First-principles data

When Li2MoO3 (space group C2/m) is calculated with r2SCAN+U, the average volume per atom is 9.3 Å3/atom. We ran r2SCAN+rVV10 on the Pr-Rh-Hg-Tl compound PrRh2Hg2Tl5 (space group Amm2) (remark: 4f moments left out; the magnetic order is undecided) and found that its net magnetic moment μ is 0.04 μB/atom. When Bi2Po2S (space group R-3m) is calculated with HSE06, the calculated VBM–CBM gap is 0.32 eV. When LaAl2Ge2 (space group P-3m1) is calculated with r2SCAN, the average volume per atom is 22.4 Å3/atom. Experiment gives it a volume of 22.43 Å³/atom (diffraction). We ran r2SCAN on PaC (space group Fm-3m) and found that its net magnetic moment μ is 0.00 μB/atom. We ran r2SCAN on FO2V (space group Cc) and found that its high-frequency relative permittivity is 4.89, its lowest zone-center optical phonon frequency is 81 cm⁻¹, its ω_max(Γ) with LO–TO splitting is 1049 cm⁻¹, its largest principal Born effective charge of V is 7.82 e and its greatest of the three principal refractive indices is 2.51. When As5Ge2La7 (space group Cmmm) is calculated with r2SCAN+rVV10, the average volume per atom is 28.9 Å3/atom. We ran r2SCAN on the Sr-Sn compound SrSn2 (space group P-3m1) and found that its average volume per atom is 33.1 Å3/atom. We ran r2SCAN on beta-B5LaO9 and found that its high-frequency relative permittivity is 2.99, its lowest zone-center optical phonon frequency is 71 cm⁻¹ and its ω_max(Γ) with LO–TO splitting is 1489 cm⁻¹. We ran r2SCAN+rVV10 on 4H-S2Sn and found that its ρ_calc is 4.38 g/cm³, its decomposition energy (negative if stable) is -86 meV per atom and its cohesive energy of the solid is 3.73 eV atom⁻¹. Experimentally, S2Sn (P-3m1) has a cohesive energy of 3.49 eV per atom (heats of formation). Experimentally, S2Sn (hexagonal, P-3m1) has a density of 4.5 g/cm³. When MgNiSb (space group Pnma) is calculated with r2SCAN, the heat of formation is -0.39 eV atom⁻¹. We ran PBEsol on thallium tantalum selenide (TlTa2Se4) (space group P-3m1) and found that its resistivity ρ at 300 K is 125.2 μΩ-cm.